Simulation summary

With r²SCAN, we obtain for monoclinic Mg17Zn11Si [Cm, monoclinic] a zinc 3d density of states at the Fermi energy per eV per zinc atom of 0.007 and a silicon 3p density of states at the Fermi energy per eV per silicon atom of 0.35.
Calculations on trigonal Pa2O2Se [P-3m1, trigonal] with r²SCAN yield a formation energy of -2.85 eV atom⁻¹.
With r²SCAN, we obtain for vaterite CaCO3 [C2/c, monoclinic] an average Bader volume per Ca atom of 12.0 Å^3, an average Bader volume per C atom of 3.0 Å^3 and an average Bader volume per O atom of 15.8 Å^3.
Calculations on hexagonal Cu6AuZn [P-6m2, hexagonal] with r²SCAN yield an absorptive part of the interband relative permittivity at 3 eV of 6.6 and an absorptive part of the interband relative permittivity at 5 eV of 5.1.
With r²SCAN, we obtain for DyAuPb [F-43m] an atomic volume of 25.9 Å3/atom. Experiment gives it a volume of 25.38 Å³/atom (diffraction).
With r²SCAN, we obtain for monoclinic Hf4FeCoP2 [Pm, monoclinic] a bulk modulus of 164 GPa.
Calculations on Rh4Zn2SnGe [P4/mmm] with r²SCAN yield a real dielectric function ε1(633 nm) of 1.9 and an imaginary part of the relative permittivity at 633 nm of 15.
Calculations on orthorhombic Ta6NbPd [Cmmm, orthorhombic] with r²SCAN yield an unsigned quadrupole coupling constant (QCC) of Pd of 40.2 MHz and a highest ν_NQR(Pd) of 11.5 MHz.
With r²SCAN, we obtain for tetragonal ZrNiCu [I4mm, tetragonal] a perceptual lightness L* of 76, an a* coordinate in CIELAB color space of 0.00, a b* (CIELAB color) of 3 and a C*ab of 3.
Calculations on orthorhombic Sn4Sb3Se [Cmmm, orthorhombic] with r2SCAN+rVV10 yield a bulk modulus of 60 GPa.
Calculations on tetragonal YSnS [P4/nmm, tetragonal] with r²SCAN yield a reflection dip wavelength λ_dip of 490 nm and a reflectivity at the dip wavelength of 30 %.
Calculations on Li2Sr4Al2Ta2ON8 [P21/c] with r2SCAN shifted to the HSE06 gap yield a static refractive index n(0) of 2.18, an optical permittivity ε_opt of 4.74, an index of refraction at 589 nm of 2.26, a birefringence Δn at long wavelengths of 0.040, a birefringence at a wavelength of 589 nm of 0.052 and an Abbe coefficient of 21.
With r2SCAN+rVV10, we obtain for triclinic C14H13NO4S [P-1, triclinic] an average Bader volume per C atom of 10.3 Å^3, an average Bader volume per H atom of 6.0 Å^3, an average Bader volume per O atom of 17.3 Å^3, an average Bader volume per N atom of 13.7 Å^3 and an average Bader volume per S atom of 5.8 Å^3.
With r²SCAN, we obtain for γ0-Li2MgSiO4 a shear modulus G of 49.8 GPa, a Young modulus of 127 GPa, a Poisson ratio (ν) of 0.27, a volumetric mass density of 2.59 g cm⁻³, a bulk modulus of elasticity of 90.9 GPa and an AU of 0.23.
With r²SCAN, we obtain for hexagonal Sc3ZnC2 [P6_3/mmc, hexagonal] a relative change in magnetic moment per unit volumetric strain, (dM/M)/(dV/V) of 5.63 and a bulk modulus of elasticity of 74.1 GPa.
With r²SCAN, we obtain for orthorhombic TiNbSb [Pnma, orthorhombic] an atomic volume of 19.2 Å3/atom.
Calculations on Nb5B2S2 [Cmce] with r²SCAN yield an absorptive part of the interband relative permittivity at 3 eV of 18 and an absorptive part of the interband relative permittivity at 5 eV of 11.
With r²SCAN, we obtain for tetragonal Sr2Au4In2Ga [I4/mmm, tetragonal] a formation energy of -0.54 eV atom⁻¹.
With r²SCAN, we obtain for tetragonal Ag2TeF6 [P4_2/mnm, tetragonal] a distance between the nearest tellurium and fluorine atoms of 2.08 Å and a distance between the nearest silver and fluorine atoms of 2.40 Å.
Calculations on orthorhombic Zr3S [Cmcm, orthorhombic] with r²SCAN yield an avg. Im ε_inter for λ from 800 to 2500 nm of 41.
Calculations on orthorhombic CuAu3Al [Cmcm, orthorhombic] with r²SCAN yield a stiffness matrix element C44 of 53.5 GPa, a stiffness matrix element C55 of 19.1 GPa and a stiffness matrix element C66 of 49.7 GPa.
Calculations on orthorhombic MgZn [Cmmm, orthorhombic] with r²SCAN yield a real dielectric function ε1(633 nm) of -30 and an imaginary part of the relative permittivity at 633 nm of 19.
Calculations on orthorhombic SnTe [Cmcm, orthorhombic] with HSE06 yield a calculated VBM–CBM gap of 0.21 eV. Measurements on SnTe (phase not stated) find a band gap of 0.3 eV (8e+20 carriers per cm³, 4.2 K, p-type, tunnelling).
Calculations on orthorhombic ZnCoPdO4 [Imma, orthorhombic] with r2SCAN+U yield a conduction-band effective mass of 0.46 mₑ.
Calculations on hexagonal ZrTiZn6 [P-6m2, hexagonal] with r²SCAN yield an absorptive part of the interband relative permittivity at 3 eV of 14 and an absorptive part of the interband relative permittivity at 5 eV of 16.
Calculations on monoclinic C6H18I6N2Pb [P2_1/c, monoclinic] with r2SCAN+rVV10 yield an average N Bader charge of -1.12 e, an average H Bader charge of 0.19 e, an average Pb Bader charge of 1.01 e, an average C Bader charge of 0.04 e and an average I Bader charge of -0.41 e.
With r2SCAN+rVV10, we obtain for monoclinic C10H10AuClN2S2 [C2/c, monoclinic] an average N Bader charge of -1.38 e, an average H Bader charge of 0.19 e, an average Au Bader charge of 0.09 e, an average C Bader charge of 0.16 e, an average S Bader charge of -0.09 e and an average Cl Bader charge of -0.75 e.
Calculations on monoclinic BaPt2GeBi [P2_1/m, monoclinic] with r²SCAN yield a formation energy of -0.75 eV atom⁻¹.
Calculations on monoclinic C12H28Cd3N30O2 [C2, monoclinic] with r2SCAN+rVV10 yield a bulk/shear modulus ratio of 2.75, a speed of longitudinal sound waves of 4.51 km/s, a sound velocity vT (shear mode) of 2.23 km/s, a mean sound speed of 2.50 km/s, a θD of 359 K and an amorphous limit of the lattice thermal conductivity of 1.2 W/m·K.
With r2SCAN shifted to the HSE06 gap, we obtain for weberite Na2MgInF7 a lowest photon energy with direct absorption coefficient α_dir ≥ 1 μm⁻¹ of 7.54 eV, a calculated optical absorption onset relative to Eg of 0.12 eV, a lowest photon energy with direct absorption coefficient α_dir ≥ 10 μm⁻¹ of 8.09 eV, an optical absorption coefficient for vertical transitions at a wavelength of 589 nm of 0.00 per μm and an ideal solar cell efficiency η (thickness L = 0.5 μm, direct absorption) of 0.0 %.
With r²SCAN, we obtain for cubic NiIn2 [Fm-3m, cubic] a bulk modulus of 92 GPa.
Calculations on monoclinic C6H4BrNO3 [P2_1/c, monoclinic] with r2SCAN+rVV10 yield a hole effective mass at 17° from [101] of 0.58 mₑ, a hole eff. mass (b direction) of 4.6 mₑ and a hole effective mass at 2° from [10−1] of 9.8 mₑ.